Simulation summary

Task: estimate the r²SCAN result for AuBi2Sn2 in C222, orthorhombic.
Answer: V/N 28.0 Å³ per atom

Task: estimate the vdW-DF-cx result for O5TiW in I4mm, tetragonal (under 3 GPa).
Answer: V/N 17.1 Å³ per atom

Task: estimate the DFT-LDA result for O2SnSr in Cmc21, orthorhombic.
Answer: V/N 16.2 Å³ per atom

In the lab, unstrained Ge2In2O7 (C2/m) shows a volume of 12.54 Å³/atom (diffraction).
Q: What does r2SCAN+rVV10 give for thortveitite-type Ge2In2O7 in C2/m, monoclinic (uniaxial [001] strain of +1%)?
A: The V/N is 12.9 Å³ per atom.

Task: estimate the GGA-PBE result for As2CCa2Sc2 in P-6m2, hexagonal (uniaxial [0001] strain of +1.2%).
Answer: V/N 23.6 Å³ per atom

Q: What does r²SCAN give for Ni2RuSi8Ti in P2/m, monoclinic (under 6 GPa)?
A: The V/N is 13.7 Å³ per atom.

Q: What does r²SCAN give for CNNbTa in Pmm2, orthorhombic (uniaxial [010] strain of +3%)?
A: The V/N is 11.3 Å³ per atom.

Q: What does GGA-PBEsol give for LiNbSe3 in R-3c, rhombohedral?
A: The V/N is 22.0 Å³ per atom.

When SrGaSnH (P3m1) is measured, the volume is 22.59 Å³/atom (diffraction).
Q: What does MACE-MPA-0 (machine-learned potential) give for SrGaSnH in P3m1?
A: The V/N is 21.9 Å³ per atom.

Q: What does r2SCAN+SOC give for Mo3N4W in P63mc, hexagonal (under 2.5 GPa)?
A: The V/N is 10.0 Å³ per atom.

Task: estimate the GGA-PBEsol result for SeSn3Te2 in P-3m1, trigonal.
Answer: V/N 29.4 Å³ per atom

Q: What does GGA-PBE give for Hf3Sc in P63/mmc, hexagonal (uniaxial [0001] strain of +1.6%)?
A: The V/N is 22.8 Å³ per atom.

Task: estimate the GGA-PBEsol result for FeLiO8S2 in C2/m, monoclinic.
Answer: V/N 11.4 Å³ per atom

Task: estimate the GGA-PBE result for FeLiSi2 in Cmcm, orthorhombic.
Answer: V/N 13.5 Å³ per atom

Task: estimate the MACE-MPA-0 (machine-learned potential) result for Ca2SeTe in P4/nmm, tetragonal.
Answer: V/N 29.7 Å³ per atom

Task: estimate the rev-vdW-DF2 result for CdO3SnZn in P4mm, tetragonal.
Answer: V/N 16.0 Å³ per atom

When MnSe (P63mc) is measured, the volume is 24.70 Å³/atom (diffraction).
Task: estimate the PET-OMat-S (machine-learned potential) result for MnSe in P63/mmc, hexagonal.
Answer: V/N 19.1 Å³ per atom

Q: What does EAM (force field) give for Al2Ta in Fm-3m, cubic?
A: The V/N is 21.8 Å³ per atom.

Task: estimate the PET-MAD-S 1.6 (machine-learned potential) result for GeSn in P63mc, hexagonal (under 6 GPa).
Answer: V/N 26.4 Å³ per atom

Q: What does GGA-PBEsol give for Ge3Si in P-6m2, hexagonal?
A: The V/N is 22.2 Å³ per atom.

Q: What does PET-OMAD-S (machine-learned potential) give for Ag3Al5 in P4/mmm, tetragonal (+3% (001) biaxial strain)?
A: The V/N is 16.8 Å³ per atom.

Q: What does GGA-PBE give for PtCu2 in Immm?
A: The V/N is 13.3 Å³ per atom.

Q: What does AM05 give for BaO2Sr in R-3m, rhombohedral (under 4 GPa)?
A: The V/N is 18.3 Å³ per atom.

Q: What does GGA-PBE give for WRu in P-6m2?
A: The V/N is 15.0 Å³ per atom.

Experimentally, GaInO3 (P63/mmc) has a volume of 11.42 Å³/atom (diffraction).
Q: What does MACE-MPA-0 (machine-learned potential) give for GaInO3 in R3, rhombohedral?
A: The V/N is 12.0 Å³ per atom.

Q: What does r²SCAN give for NbO5Ta in Pmn21, orthorhombic (uniaxial [001] strain of -3%)?
A: The V/N is 13.8 Å³ per atom.

Task: estimate the AM05 result for PtNi3Ge2Si2 in Pm (+3.6% biaxial strain in the (100) plane).
Answer: V/N 13.7 Å³ per atom

Experiment gives AsGa (F-43m) a volume of 22.59 Å³/atom (diffraction).
Task: estimate the GGA-PBEsol result for 2H-AsGa.
Answer: V/N 22.7 Å³ per atom

Experimentally, CrF3K (I4/mcm) has a volume of 14.69 Å³/atom (diffraction).
Q: What does MACE-MPA-0 (machine-learned potential) give for tetragonal CrF3K (remark: doubtful: it relaxed to a cell whose proportions differ from the given one's by over 8%)?
A: The V/N is 15.1 Å³ per atom.

Task: estimate the r²SCAN result for C2Ge2Si3Sn in Cm, monoclinic (+1% (001) biaxial strain).
Answer: V/N 16.7 Å³ per atom

Q: What does GGA-PBEsol give for Mg5S4Se in R3m, rhombohedral?
A: The V/N is 23.2 Å³ per atom.

Q: What does GGA-PBEsol give for BaBiPt in P213, cubic?
A: The V/N is 31.5 Å³ per atom.